Hf$_2$ZrNbN$_4$ (space group #119); WC; formation enthalpy: -1.99 eV/atom
Y$_4$Se$_3$S (space group #221); GGA-PBEsol; formation enthalpy: -1.92 eV/atom
ilmenite-type lithium metaniobate; GGA-PBEsol; formation enthalpy: -2.65 eV/atom [measured: LiNbO3 (hexagonal, R3c): formation enthalpy = -1365.2 kJ/mol (298 K)]
Hf2ZrC2N (space group P3m1); GGA-PBE; formation enthalpy: -1.30 eV/atom
WMoCSi (space group Pmm2); PET-OMat-S (machine-learned potential); formation enthalpy: 0.00 eV/atom
IrRhAl2 (space group P4/mmm); RPBE; formation enthalpy: -0.99 eV/atom
TaWVRu (space group #216); r²SCAN; formation enthalpy: -0.17 eV/atom
AlZrCN (space group #160); MACE-MPA-0 (machine-learned potential); formation enthalpy: -0.77 eV/atom
Ge$_3$C (space group #115); revPBE; formation enthalpy: 0.58 eV/atom
indium monoiodide (InI) (space group #63); r²SCAN; formation enthalpy: -0.66 eV/atom [measured: formation enthalpy = -27.8 kcal/mol, or -0.603 eV/atom (298 K)]
Ta$_3$NbRu$_4$Sb$_4$ (space group #215); PET-OMAD-S (machine-learned potential); formation enthalpy: -0.37 eV/atom
NbVIr6 (space group Fm-3m); r²SCAN (remark: doubtful: it includes the strain energy of another functional's geometry); formation enthalpy: -0.56 eV/atom
AgSn$_3$ (space group #164); r²SCAN; formation enthalpy: 0.24 eV/atom
chalcopyrite silver aluminum ditelluride; r2SCAN+rVV10 (remark: doubtful: it includes the strain energy of another functional's geometry); formation enthalpy: -0.40 eV/atom
HfAu$_2$Zn (space group #225); LDA; formation enthalpy: -0.51 eV/atom
anatase (titanium(IV) oxide); SevenNet-0 (machine-learned potential); formation enthalpy: -3.09 eV/atom [measured: formation enthalpy = -935 kJ/mol (anatase, 298 K)]
CaAl$_2$Se$_4$ (space group #82); rSCAN (remark: doubtful: it includes the strain energy of another functional's geometry); formation enthalpy: -1.36 eV/atom
RhNiAl$_2$ (space group #123); MACE-MPA-0 (machine-learned potential); formation enthalpy: -0.87 eV/atom
SnSiO$_4$ (space group #65); GGA-PBEsol; formation enthalpy: -2.15 eV/atom
B2 LuMg (space group #221); GGA-PBE; formation enthalpy: -0.04 eV/atom
InAg$_2$Sb (space group #187); GGA-PBE; formation enthalpy: 0.02 eV/atom
MgZnSe$_2$ (space group #156); LDA (remark: doubtful: it includes the strain energy of another functional's geometry); formation enthalpy: -0.93 eV/atom
A15 Nb3Ga (space group Pm-3n); PET-OMAD-S (machine-learned potential); formation enthalpy: -0.20 eV/atom
In$_2$AlNAs$_2$ (space group #119); r²SCAN; formation enthalpy: -0.25 eV/atom
K$_2$MgI$_4$ (space group #139); optB88-vdW; formation enthalpy: -1.81 eV/atom
TaMo5Pt2 (space group P-4m2); r2SCAN+rVV10 (remark: doubtful: it includes the strain energy of another functional's geometry); formation enthalpy: -0.18 eV/atom
Cs$_4$I$_3$Cl (space group #229); LDA; formation enthalpy: -1.91 eV/atom
lithium calcium germanate (Li$_2$CaGeO$_4$) (space group #121); GGA-PBE; formation enthalpy: -2.25 eV/atom
vanadium difluoride (VF$_2$) (space group #225); GGA-PBEsol; formation enthalpy: -2.14 eV/atom
TiCoBi (space group #216); PET-OMat-S+D3(BJ) (machine-learned potential); formation enthalpy: -0.32 eV/atom
LaZn5 (space group P6/mmm); PET-OMat-S (machine-learned potential); formation enthalpy: -0.32 eV/atom [measured: formation enthalpy = -188.4 kJ/mol (powder, 298 K, solution calorimetry in liquid tin)]
LaAlSi (space group P-6m2); r²SCAN; formation enthalpy: -0.74 eV/atom